compound  symmetry  theory  B$_0$ [GPa]  experimental value
Nb$_2$SnSeS$_4$  P$\bar{1}$, No. 2  r²SCAN+rVV10  43  -
cesium ruthenium antimonide CsRu$_2$Sb$_2$  I4/mmm, No. 139  DFT (r2SCAN)  37  -
Ho5Tm3Os2Al2  F-43m  DFT (r2SCAN)  71  -
K6MnSe4  P63mc  r²SCAN+rVV10  22  -
Cs2HfS4  Pbca  r²SCAN+rVV10  24  -
Cu3S2  R-3m  DFT (r2SCAN)  92  -
yttrium scandium oxide YScO$_3$  Pnma, No. 62  DFT (r2SCAN)  178  -
TiHfMnLaO$_6$  P2/c, No. 13  DFT (r2SCAN)  181  -
LiBi3O3SICl  P21/m  r²SCAN+rVV10  40  -
titanium platinum silicide TiPt$_5$Si  P4/mmm, No. 123  DFT (r2SCAN)  246  -
zirconium aluminum nitride Zr$_2$AlN  Pmmn, No. 59  DFT (r2SCAN)  157  -
YBe2  Fd-3m  DFT (r2SCAN)  75  -
Pr$_2$Ni$_{15}$ intermetallic  R$\bar{3}$m, No. 166  DFT (r2SCAN)  161  -
indium gallium oxide InGaO$_3$  Pnma, No. 62  DFT (r2SCAN)  204  -
tin niobium oxide Sn$_4$NbO$_6$  P2$_1$2$_1$2, No. 18  DFT (r2SCAN)  31  -
copper selenide Cu$_7$Se$_4$  P$\bar{4}$3m, No. 215  DFT (LDA)  101  -
Sn$_5$Al$_3$Ir$_8$Ta$_8$Li$_3$  R3m, No. 160  DFT (r2SCAN)  194  -
Sb$_{22}$Te$_3$  R3, No. 146  r²SCAN+D4  34  -
silver oxide AgO$_2$  Pa$\bar{3}$, No. 205  DFT (r2SCAN)  181  -
Zr$_6$CO$_2$  P$\bar{3}$1m, No. 162  DFT (r2SCAN)  166  -
GaMgIO$_6$  P4$_2$nm, No. 102  r²SCAN+rVV10  181  -
Na$_2$GeTeO$_6$  R3, No. 146  DFT (r2SCAN)  94  -
natisite-type VLi$_2$SiO$_5$  -  DFT (r2SCAN)  114  bulk modulus 99 GPa (single crystal, 295 K, high-pressure single-crystal XRD to 8.5 GPa)
Pr$_2$ZrIr intermetallic  P4/nmm, No. 129  DFT (r2SCAN)  62  -